Simulation summary

- VPbO2 (space group R-3m): HISS net magnetic moment μ 0.49 Bohr magnetons per atom
- Nb$_3$FeCu (space group No. 69): SOGGA (remark: doubtful: it includes the strain energy of another functional's geometry) formation energy 0.15 eV atom⁻¹
- Ti$_3$Al$_4$ (space group No. 139): BEEF-vdW DOS within ~0.2 eV of E$_F$ 0.802 states/eV per atom
- Pu (space group No. 70), +3.6% biaxial strain in the (010) plane: DFT-LDA DOS within ~0.2 eV of E$_F$ 2.193 states/eV per atom, average electron speed at the Fermi level 2.334 10⁵ m/s
- Ta$_5$Mn$_4$Ni (space group No. 123): r2SCAN meta-GGA DOS within ~0.2 eV of E$_F$ 0.594 states/eV per atom
- Cr$_2$Pd$_3$Pt$_3$ (space group No. 69), no spin: DFT (PBEsol) atomic volume 13.9 Å³/atom
- Y$_3$NbO$_7$ (space group No. 63), +1.6% biaxial strain in the (001) plane: r2SCAN meta-GGA directionally averaged hole effective mass (harmonic mean) 2.001 m0, energy relative to the unstrained structure 5.842 meV/atom, average in-plane stress (σ$_{xx}$ + σ$_{yy}$)/2 (tensile > 0) 4.366 GPa
- TiW3S6Se2 (space group R-3m): r2SCAN meta-GGA formation energy -0.69 eV atom⁻¹
- MnS (space group P42/mnm), at 5 GPa: DFT (PBEsol) (remark: doubtful) CBM effective mass 1.25 m0
- C6H8Te4 (space group P1), at 4 GPa: HSE06+D3(BJ) theoretical smallest valence-to-conduction band gap at the same k-point 1.095 eV, directionally averaged hole effective mass (harmonic mean) 0.942 m0
- CaCdAs (space group C2/m): HISS theoretical smallest valence-to-conduction band gap at the same k-point 1.922 eV, directionally averaged hole effective mass (harmonic mean) 0.550 m0
- Ag2O3 (space group Fdd2), -2% biaxial strain in the (100) plane: r2SCAN meta-GGA energy relative to the unstrained structure 6.023 meV/atom, average in-plane stress (σ$_{xx}$ + σ$_{yy}$)/2 (tensile > 0) -3.706 GPa
- BaMgBiF (space group No. 129): PET-MAD-S 1.6 (machine-learned potential) (remark: without LO-TO splitting) maximum zone-center phonon frequency (no LO-TO splitting) 272 cm^-1
- La$_6$Al$_2$NO (space group No. 225), -3% biaxial strain in the (110) plane: r2SCAN meta-GGA energy relative to the unstrained structure 21.67 meV/atom, average in-plane stress (σ$_{xx}$ + σ$_{yy}$)/2 (tensile > 0) -4.591 GPa
- Sc$_5$RuAg$_4$ (space group No. 123): DFT (PBEsol) bulk elastic modulus 102 GPa
- Ga4AlAs5 (space group I-4), +1.5% biaxial strain in the (001) plane: r2SCAN meta-GGA directionally averaged hole effective mass (harmonic mean) 0.141 m0, energy relative to the unstrained structure 3.698 meV/atom, average in-plane stress (σ$_{xx}$ + σ$_{yy}$)/2 (tensile > 0) 1.770 GPa
- Ti$_2$RuSi$_2$ (space group No. 127): PET-OMAD-S (machine-learned potential) lowest Γ-point phonon frequency excluding acoustic modes (imaginary reported as negative) 87.57 cm^-1
- C$_{12}$H$_{14}$N$_4$O$_2$ (space group No. 14): rVV10 atomic volume 8.6 Å³/atom; vs experiment: volume 9.33 Å³/atom (288 K, diffraction)
- CaAgTeF (space group P4/nmm), +1% uniaxial strain along [001], other dimensions held: WC theoretical smallest valence-to-conduction band gap at the same k-point 1.186 eV
- CoNi$_7$B$_4$ (space group No. 38), +2% uniaxial strain along [001], other dimensions held: SOGGA net magnetic moment μ 0.06 Bohr magnetons per atom
- Fe$_4$Pt (space group No. 87), spins 120° spiral: DFT (PBEsol) net magnetic moment μ 0.00 Bohr magnetons per atom
- CoNb$_2$O$_6$ (space group No. 12): r2SCAN meta-GGA atomic volume 12.2 Å³/atom; vs experiment: CoNb2O6 (Pbcn): volume 11.32 Å³/atom (diffraction)
- Fe3Pd5 (space group P4/mmm), -0.8% uniaxial strain along [100]: PET-OMat-S (machine-learned potential) atomic volume 14.1 Å³/atom
- AlB$_2$N$_3$ (space group No. 187): SCAN+rVV10 theoretical electronic band gap 0.25 eV